Benchmark for spinel ZnCr2Se4

Lattice constant a: lab: 10.44 Å (spinel); 10.498 Å (cubic spinel, 300 K, X-ray diffraction); 10.51 Å (cubic spinel, single crystal, 300 K, single-crystal x-ray diffraction) | calculated: rev-vdW-DF2 10.52 Å; DFT-r2SCAN 10.53 Å; BLYP 10.8 Å; r2SCANh 10.54 Å; HSEsol 10.43 Å; revTPSS 10.5 Å; RPBE 10.72 Å; r2SCAN+rVV10 10.49 Å; DFT-PBE 10.59 Å; DFT (LDA) 10.27 Å; vdW-DF-cx 10.47 Å; DFT-PBEsol 10.4 Å; BEEF-vdW 10.68 Å; PBE0 10.54 Å
Curie-Weiss temperature: lab: 115 K | calculated: DFT-r2SCAN 193 K; r2SCAN fit to orders 193 K
Net moment: lab: 0.82 μB (saturation moment per atom, spinel, in a saturating field, 5 K, magnetometry); 0.8571 μB (saturation moment per atom, spinel, 2 K, magnetisation) | calculated: DFT-PBEsol 0.856 μB/atom; OFR2 0.857 μB/atom; rVV10 0.857 μB/atom; LAK 0.857 μB/atom; DFT (LDA) 0.85 μB/atom; DFT-HSE06 0.857 μB/atom; HSEsol 0.857 μB/atom; optB88-vdW 0.857 μB/atom; vdW-DF-cx 0.857 μB/atom; DFT-r2SCAN 0.857 μB/atom; DFT-PBE 0.857 μB/atom; rev-vdW-DF2 0.857 μB/atom; PBE0 0.857 μB/atom; optB86b-vdW 0.857 μB/atom
Highest zone-center phonon (calculated without LO-TO splitting): lab: 300 cm⁻¹ (cubic normal spinel, single crystal, 295 K, infrared reflectivity); 297 cm⁻¹ (infrared spectroscopy) | calculated: DFT-r2SCAN 300 cm⁻¹; PBE+U 287 cm⁻¹
Bulk modulus: lab: 74.2 GPa (powder, 300 K, synchrotron XRD in diamond anvil cell) | calculated: DFT-r2SCAN 78 GPa
Lattice thermal conductivity at 300 K: lab: 3.1 W/(m K) (thermal conductivity, spinel, polycrystal, 298 K, hot-pressed, over 90% dense, comparison method) | calculated: DFT-r2SCAN 13 W/(m K)